DFT results

rhombohedral AsCdKO4 (R-3) / HSE / theoretical energy band gap: 4.14 eV
tetragonal Au2BGaO4 (I-4) / HSE / theoretical energy band gap: 0.42 eV
AgCdInS3 (I-42d) / G0W0 with spin-orbit coupling / theoretical energy band gap: 1.66 eV
tetragonal BeCd3Te4 (I-42m) / DD-r2SCANH with spin-orbit coupling / theoretical energy band gap: 2.09 eV
orthorhombic CuKLa2Se4 (Cmcm) / HSE / theoretical energy band gap: 1.80 eV
trigonal I2Mn (P-3m1) / optB86b-vdW / theoretical energy band gap: 1.43 eV [experiment: I2Mn (P-3m1): band gap 4.4 eV (film, 1 layer, scanning tunnelling microscopy and spectroscopy)]
RbSbSe2 (P-1) / HSE / theoretical energy band gap: 2.18 eV
hexagonal ErInPd (P-62m) / r2SCAN+rVV10 (remark: 4f levels left out) / theoretical energy band gap: 0.00 eV
monoclinic ordered AgGaTe1.5S0.5 (C2) / G0W0 with spin-orbit coupling / theoretical energy band gap: 1.38 eV
CeMn2Ge4O12 (P4/nbm) / r²SCAN / theoretical energy band gap: 0.00 eV
orthorhombic Cu2K2SnTe4 (Fmm2) / HSE / theoretical energy band gap: 0.85 eV
orthorhombic AsO2 (Pnma) / evGW0 / theoretical energy band gap: 7.12 eV
tetragonal AgAlHg2Te4 (I-42m) / HSE / theoretical energy band gap: 0.97 eV
tetragonal ordered CdGe0.5Si0.5As2 (I-4) / HSE / theoretical energy band gap: 1.01 eV
rhombohedral Ir3Zn (R-3m) / GGA-PBEsol / theoretical energy band gap: 0.00 eV
Gd2SiO5 (P21/c) / r2SCAN+rVV10 / theoretical energy band gap: 4.82 eV [experiment: band gap 5.95 eV]
tetragonal BiO4Sc (I4_1md) / HSE / theoretical energy band gap: 1.35 eV
tetragonal ordered Cu2Cd0.5Zn0.5GeS4 (P-42m) / HSE / theoretical energy band gap: 1.62 eV
tetragonal Ag7Al8LiMg16Te32 (I-42m) / HSEsol / theoretical energy band gap: 2.68 eV
orthorhombic ordered Ge0.125Si0.875O2 (Immm) / HSE / theoretical energy band gap: 6.70 eV
monoclinic Se2Si (P2_1/c) / HSE / theoretical energy band gap: 3.09 eV [experiment: Se2Si (phase not stated): band gap 2.4 eV]
triclinic In7RhSe20 (P1) / HSE / theoretical energy band gap: 1.66 eV
cubic IrPSe (P2_13) / HSE / theoretical energy band gap: 2.25 eV
SrAg2SnSe4 (I222) / HSE06+D3 / theoretical energy band gap: 0.50 eV
monoclinic ordered Hf1.5Zr0.5N (C2/m) / HSE / theoretical energy band gap: 0.00 eV
BiMg7Ta16O48 (Fmmm) / HSE / theoretical energy band gap: 0.00 eV
orthorhombic Ba7Na3Pt2 (Cmmm) / r²SCAN / theoretical energy band gap: 0.00 eV
rhombohedral F48Se7V (R-3) / HSE06+D3 / theoretical energy band gap: 1.21 eV
Ta2Pt3S8 (Pbam) / HSE / theoretical energy band gap: 1.14 eV
KTlCO3 (C2/m) / HSE / theoretical energy band gap: 3.62 eV
monoclinic NdS3Tl3 (P2_1/m) / HSE (remark: 4f levels left out) / theoretical energy band gap: 1.71 eV
orthorhombic Ge3O2Sr7 (Cmmm) / r²SCAN / theoretical energy band gap: 0.00 eV